First-principles data

Calculations on InGaSSe (space group P-6m2) (-2% biaxial strain in the (0001) plane) with PBE+D3(BJ) yield an atomic volume of 24.4 Å^3/atom. With r2SCAN, we obtain for MgAl2HfO6 (space group P4/mmm) an atomic volume of 9.4 Å^3/atom. Experimentally, unstrained TiFe2Sn (Fm-3m) has a volume of 13.96 Å³/atom (diffraction). Calculations on Heusler TiFe2Sn (biaxial ε_∥ = +0.5%, (001) plane) with PBEsol yield an atomic volume of 13.4 Å^3/atom. With PET-OMAD-S+D3(BJ) (machine-learned potential), we obtain for ordered Sc0.5In0.5N (space group R-3m) an atomic volume of 11.6 Å^3/atom. Calculations on Ga1 N3 Sc1 Y1 (space group Cm) with PBEsol yield an atomic volume of 11.8 Å^3/atom. With PBE+D3(BJ), we obtain for Sb2CO5 (space group Imm2) (at 1.5 GPa) an atomic volume of 12.8 Å^3/atom. In the lab, unstrained BaMgC2O6 (R-3m) shows a volume of 12.21 Å³/atom (diffraction). Calculations on BaMgC2O6 (space group R-3m) (+1.5% biaxial strain in the (10-10) plane) with PET-OMAD-S (machine-learned potential) yield an atomic volume of 12.3 Å^3/atom. With MACE-MPA-0 (machine-learned potential), we obtain for Be1 C1 Sn1 Te1 (space group I212121) (external pressure of 4.5 GPa) an atomic volume of 18.1 Å^3/atom. With PET-OMat-S (machine-learned potential), we obtain for Sb4 Sc1 Y1 (space group Amm2) (biaxial ε_∥ = -2.4%, (100) plane) an atomic volume of 25.7 Å^3/atom. Calculations on ordered Hf0.25Zr0.5Ti0.25O2 (space group I-42m) (biaxial ε_∥ = -1%, (110) plane) with r2SCAN yield an atomic volume of 10.9 Å^3/atom. Calculations on As1 Cu2 P1 Pb1 (space group P4mm) (external pressure of 8 GPa) with PBE yield an atomic volume of 19.1 Å^3/atom. Calculations on Hf5 N5 O2 (space group C2/m) with PBEsol yield an atomic volume of 11.3 Å^3/atom. Calculations on Hg3 Se1 Te5 Zn3 (space group P3m1) with PBEsol yield an atomic volume of 30.3 Å^3/atom. With PBEsol, we obtain for O3 Sn2 Zn1 (space group C2/m) an atomic volume of 15.9 Å^3/atom. Calculations on Na2 O6 Sn1 W1 (space group R-3) with PBEsol yield an atomic volume of 11.8 Å^3/atom. Calculations on ordered Ta0.5Nb0.5C (space group P-6) (biaxial ε_∥ = +3%, (0001) plane) with LDA yield an atomic volume of 12.2 Å^3/atom. With PBEsol, we obtain for Cd3MgSe4 (space group Cmmm) an atomic volume of 21.9 Å^3/atom. Calculations on Cu2 O4 Zn1 (space group I41/a) with MACE-MPA-0 (machine-learned potential) yield an atomic volume of 10.7 Å^3/atom. Measurements on TiO2 (P42/mnm) find a volume of 10.39 Å³/atom (diffraction). Calculations on rutile (TiO2) with PBEsol yield an atomic volume of 10.4 Å^3/atom. With r2SCAN, we obtain for HfWTi2O8 (space group Cmmm) an atomic volume of 11.2 Å^3/atom. With SevenNet-0 (machine-learned potential), we obtain for In5Ga2PAs6 (space group R3m) an atomic volume of 27.4 Å^3/atom. With PBE+U, we obtain for Ba1 Bi2 Ni2 O7 (space group R32) an atomic volume of 18.9 Å^3/atom. Calculations on Co1 Ni3 Pd2 (space group Amm2) (biaxial ε_∥ = -3.6%, (001) plane) with EAM (force field) yield an atomic volume of 12.2 Å^3/atom. With MACE-MPA-0 (machine-learned potential), we obtain for Ta2Si3C5 (space group P3m1) (-0.75% uniaxial strain along [0001]) an atomic volume of 11.9 Å^3/atom.